First-principles data

[HSE06@PBE] ordered W0.75Mo0.25Te2 [#25], +3% biaxial strain in the (010) plane: theoretical smallest direct gap = 1.218 eV
[DFT-LDA] BaZnAsF [#129]: bulk modulus B0 = 68 GPa [measured: bulk modulus = 56 GPa (powder, synchrotron XRD in a diamond anvil cell to 17.5 GPa)]